Calculated properties

We ran optPBE-vdW on In₃Ga₂As₄Sb in R3m, No. 160 (at 4.5 GPa) and found that its volume is 27 Å³/atom. When PtNiO₄ in P2/m, No. 10 is calculated with r2SCAN+D3(BJ), the volume is 11 Å³/atom. When Li3SH in Pm-3m is calculated with SCAN+rVV10, the volume is 11 Å³/atom. When Cs5AuI4 in I4/mmm is calculated with r2SCAN, the volume is 57 Å³/atom. We ran SCAN+rVV10 on HfZrTiTe3S3 in P1 and found that its volume is 26 Å³/atom. When Na2Cu2ZrTe4 in C2/m is calculated with MACE-MPA-0 (machine-learned potential), the volume is 26 Å³/atom. We ran r2SCAN on Ga₄P₃As in P3m1, No. 156 and found that its volume is 21 Å³/atom. We ran HISS on W₃Hg in Pm3̄n, No. 223 and found that its volume is 16 Å³/atom. We ran HSE06 on NaIrS₂ in P3m1, No. 156 and found that its volume is 19 Å³/atom. When Na₂In₂SeTe₃ in C2, No. 5 is calculated with r2SCAN, the volume is 36 Å³/atom. When NaAg₂ScCl₆ in R3, No. 146 is calculated with PET-OMat-S (machine-learned potential), the volume is 25 Å³/atom. When BaCa₂Br₆ in P3̄1m, No. 162 is calculated with PET-MAD-S 1.6 (machine-learned potential), the volume is 37 Å³/atom. We ran HSE06+D3 on beta-GaS in P63/mmc and found that its volume is 22 Å³/atom. Measurements on it find a volume of 21.57 Å³/atom (diffraction). We ran optPBE-vdW on Hf2Sn3S10 in P-3m1 and found that its volume is 24 Å³/atom. When Sc₄In₂N in I4/mmm, No. 139 is calculated with r2SCAN, the volume is 21 Å³/atom. We ran revTPSS on ZrRuTe in F4̄3m, No. 216 (+1.6% uniaxial strain along [111]) and found that its volume is 21 Å³/atom. We ran PET-OMAD-S (machine-learned potential) on hcp elemental gallium in P6₃/mmc, No. 194 and found that its volume is 18 Å³/atom. Experiment gives Ga (Cmcm) a volume of 18.63 Å³/atom (220 K, diffraction). We ran Tersoff (force field) on zinc monoxide (+0.8% biaxial strain in the (10-10) plane) and found that its volume is 12 Å³/atom. In the lab, unstrained ZnO (P63mc) shows a volume of 11.80 Å³/atom (diffraction). We ran rigid-ion Morse (force field) on BaZrO3 in I4/mcm (remark: doubtful) and found that its volume is 15 Å³/atom. Experimentally, BaZrO3 (Pm-3m) has a volume of 14.73 Å³/atom (diffraction). When TiPtSi in P6₃mc, No. 186 is calculated with PET-OMAD-S (machine-learned potential), the volume is 15 Å³/atom. We ran rVV10 on W₂MoS₃Se₃ in Cm, No. 8 and found that its volume is 20 Å³/atom. We ran PBEsol on V2TiSiC4 in P3m1 and found that its volume is 11 Å³/atom. We ran HSE06 on BeHgZnSe₃ in Imm2, No. 44 and found that its volume is 23 Å³/atom. We ran optPBE-vdW on Cs₅HBr₃F in Cm, No. 8 and found that its volume is 41 Å³/atom.